DFT results

We ran DFT (LDA) on Pb3ZrTi2O9 (space group P4mm, No. 99) (uniaxial strain ∥ [001]: +1%) and found that its atomic volume is 13 A^3/atom.
We ran r²SCAN+rVV10 on GaB2N3 (space group Fmm2) and found that its atomic volume is 10 A^3/atom.
We ran vdW-DF-C09 on Ru2Cl3Br3 (space group Amm2) (+3% uniaxial strain along [100]) and found that its atomic volume is 23 A^3/atom.
When hexagonal CdS (uniaxial strain ∥ [0001]: +1.2%) is calculated with Stillinger-Weber (force field), the atomic volume is 25 A^3/atom. As measured, unstrained CdS (P63mc) has a volume of 25.12 Å³/atom (diffraction).
We ran r²SCAN+D3(BJ) on NbW2ReS8 (space group Pmm2) (-0.8% biaxial strain in the (010) plane) and found that its atomic volume is 18 A^3/atom.
We ran DFT (LDA) on YScO3 (space group P6_3/mmc, No. 194) and found that its atomic volume is 13 A^3/atom.
When Zr3GeO8 (space group I-42m, No. 121) (uniaxial strain ∥ [100]: -0.5%) is calculated with SevenNet-l3i5+D3(BJ) (machine-learned potential), the atomic volume is 11 A^3/atom. Experimentally, unstrained Zr3GeO8 (I-42m) has a volume of 10.91 Å³/atom (diffraction).
We ran PET-OMat-S (machine-learned potential) on GeSi5 (space group P3m1, No. 156) (+0.75% (0001) biaxial strain) and found that its atomic volume is 21 A^3/atom.
We ran PET-OMAD-S (machine-learned potential) on CsLi3S2 (space group P-3m1, No. 164) (+1% (0001) biaxial strain) and found that its atomic volume is 31 A^3/atom.
When In2CrF4 (space group I4/mmm, No. 139) is calculated with r²SCAN+rVV10, the atomic volume is 17 A^3/atom.
We ran PET-MAD-S 1.6 (machine-learned potential) on SnPb4C3Ge2 (space group P3m1, No. 156) and found that its atomic volume is 23 A^3/atom.
We ran GFN1-xTB (tight binding) on Ga3AlN4 (space group Cm, No. 8) (+3% (001) biaxial strain) and found that its atomic volume is 13 A^3/atom.
We ran RPBE on TiZrGe (space group Cmcm, No. 63) (+1.2% (001) biaxial strain) and found that its atomic volume is 19 A^3/atom.
We ran RPBE on TaTi3Si8 (space group Pmm2, No. 25) and found that its atomic volume is 15 A^3/atom.
When LaNbO4 (space group P2/c) is calculated with MACE-MPA-0 (machine-learned potential), the atomic volume is 14 A^3/atom. In the lab, LaNbO4 (C2/c) shows a volume of 13.85 Å³/atom (diffraction).
We ran SevenNet-l3i5 (machine-learned potential) on hexagonal perovskite CsMgCl3 (-1.2% (0001) biaxial strain) and found that its atomic volume is 29 A^3/atom.